{"formula": "GaIn₂PAs₂", "sg": "I4̄m2, No. 119", "xc": "DFT (PBEsol)", "remark": "doubtful: the gap is so narrow that the bands may be crossed or inverted", "calculated smallest valence-to-conduction band gap at the same k-point [eV]": 0.046}
{"formula": "GaBP₂", "sg": "P3m1, No. 156", "xc": "PBE0", "calculated smallest valence-to-conduction band gap at the same k-point [eV]": 2.557}
{"formula": "Zn₂CaP₂", "sg": "P3̄m1, No. 164", "case": "at 10 GPa", "xc": "HSE06@PBE", "calculated smallest valence-to-conduction band gap at the same k-point [eV]": 2.169}
{"formula": "rocksaline MoMgN₂", "case": "+2% biaxial strain in the (0001) plane", "xc": "GLLB-SC", "calculated smallest valence-to-conduction band gap at the same k-point [eV]": 1.840}
{"formula": "ordered Ga₀.₅Al₀.₅N", "sg": "P3m1, No. 156", "case": "+2.4% biaxial strain in the (0001) plane", "xc": "HSE06@PBE", "calculated smallest valence-to-conduction band gap at the same k-point [eV]": 3.829}
{"formula": "zincblende ZnS", "sg": "F4̄3m, No. 216", "case": "-3% uniaxial strain along [001]", "xc": "GW (G0W0 from PBE)", "calculated smallest valence-to-conduction band gap at the same k-point [eV]": 3.300, "lab value": "unstrained ZnS (zinc blende, F-43m): band gap 3.7 eV"}
{"formula": "wolframite-type ScTaO4", "sg": "P2/c", "xc": "HSEsol", "calculated smallest valence-to-conduction band gap at the same k-point [eV]": 5.687}
{"formula": "ordered In₀.₅Ga₀.₅N", "sg": "R3m, No. 160", "case": "+3% uniaxial strain along [0001]", "xc": "PBE+SOC", "remark": "doubtful: the gap is so narrow that the bands may be crossed or inverted", "calculated smallest valence-to-conduction band gap at the same k-point [eV]": 0.050, "lab value": "In0.5Ga0.5N (alloy, wurtzite, P63mc): band gap 1.75 eV (film, 295 K, optical absorption)"}
{"formula": "layered LiCoO2", "sg": "R-3m", "case": "at 3 GPa", "xc": "WC", "calculated smallest valence-to-conduction band gap at the same k-point [eV]": 1.078}
{"formula": "zincblende BAs", "case": "-3% biaxial strain in the (001) plane", "xc": "GW (G0W0 from PBE)", "calculated smallest valence-to-conduction band gap at the same k-point [eV]": 3.909, "lab value": "unstrained BAs (zinc blende, F-43m): smallest direct gap 4.12 eV (300 K, spectroscopic ellipsometry)"}
{"formula": "elpasolite YNaCs₂F₆", "xc": "DFT (PBE)", "calculated smallest valence-to-conduction band gap at the same k-point [eV]": 7.246}
{"formula": "rocksalt BaS", "case": "+0.5% biaxial strain in the (001) plane", "xc": "GW (G0W0 from PBE)", "calculated smallest valence-to-conduction band gap at the same k-point [eV]": 3.715, "lab value": "unstrained BaS (NaCl type, Fm-3m): smallest direct gap 3.94 eV (single crystal, 2 K, direct gap at X point)"}
{"formula": "ordered Ga₀.₇₅Al₀.₂₅P", "sg": "P4̄m2, No. 115", "xc": "HSE06@PBE", "calculated smallest valence-to-conduction band gap at the same k-point [eV]": 2.280}
{"formula": "CaGaGeH", "sg": "P3m1", "xc": "TPSS", "calculated smallest valence-to-conduction band gap at the same k-point [eV]": 0.997}
{"formula": "ordered Si₀.₅Ge₀.₂₅Sn₀.₂₅", "sg": "P4̄m2, No. 115", "case": "-1.5% biaxial strain in the (001) plane", "xc": "B3PW91", "calculated smallest valence-to-conduction band gap at the same k-point [eV]": 1.433}
{"formula": "zincblende BP", "case": "+1.2% biaxial strain in the (001) plane", "xc": "GW (G0W0 from PBE)", "calculated smallest valence-to-conduction band gap at the same k-point [eV]": 4.127, "lab value": "BP (F-43m): smallest direct gap 4.25 eV (film, photo- and electroreflectance)"}
{"formula": "BN", "sg": "F4̄3m, No. 216", "case": "-2% uniaxial strain along [110]", "xc": "GW (G0W0 from PBE)", "calculated smallest valence-to-conduction band gap at the same k-point [eV]": 10.72, "lab value": "BN (hexagonal (layered), P63/mmc): smallest direct gap 6.42 eV (film, 300 K, photocurrent excitation spectroscopy)"}
{"formula": "zinc-blende GaAs", "sg": "F-43m", "case": "at 4 GPa", "xc": "DFT (PBEsol)", "calculated smallest valence-to-conduction band gap at the same k-point [eV]": 0.815, "lab value": "GaAs (sphalerite, F-43m) at ambient pressure: band gap 1.42 eV (298 K)"}
{"formula": "ZnK₄As₂", "sg": "R3̄m, No. 166", "case": "at 1 GPa", "xc": "HSE06@PBE", "calculated smallest valence-to-conduction band gap at the same k-point [eV]": 1.541}
{"formula": "zincite (ZnO)", "case": "+1% biaxial strain in the (0001) plane, other dimensions held", "xc": "DFT (PBE)", "calculated smallest valence-to-conduction band gap at the same k-point [eV]": 0.784, "lab value": "unstrained ZnO (P63mc): band gap 3.2 eV (300 K)"}
{"formula": "antifluorite Li₂S", "sg": "Fm3̄m, No. 225", "case": "-3% uniaxial strain along [111]", "xc": "GW (G0W0 from PBE)", "calculated smallest valence-to-conduction band gap at the same k-point [eV]": 6.114}
{"formula": "wurtzite ZnTe", "case": "-3.6% biaxial strain in the (0001) plane, other dimensions held", "xc": "AM05", "calculated smallest valence-to-conduction band gap at the same k-point [eV]": 1.467, "lab value": "ZnTe (P63mc): band gap 2.3 eV (nanostructure, micro-photoluminescence of single nanowires at room temperature)"}
{"formula": "PtRb₂C₂", "sg": "P3̄m1, No. 164", "xc": "HSE06@PBE", "calculated smallest valence-to-conduction band gap at the same k-point [eV]": 1.850}
{"formula": "AlScYN₃", "sg": "P3m1, No. 156", "xc": "mBJ", "calculated smallest valence-to-conduction band gap at the same k-point [eV]": 2.365}